DFT results

With rVV10, we obtain for selenium in P3$_{2}$21, No. 154 a V/N of 28.5 A^3/atom. When Se (P21/c) is measured, the volume is 30.28 Å³/atom (diffraction).